When barium calcium tungstate (R-3) is calculated with HSE06, the theoretical minimum direct band gap is 4.36 eV, the theoretical band gap including spin-orbit coupling is 4.35 eV and the theoretical Eg^dir (with SOC) is 4.35 eV. Measurements on Ba2CaWO6 (I4/m) find an optical gap of 3.6 eV (at room temperature, from the onset of optical absorption).
We ran HSE06 on Rb4K2In2O5 (C2/m) and found that its theoretical minimum direct band gap is 2.60 eV and its theoretical band gap including spin-orbit coupling is 2.56 eV.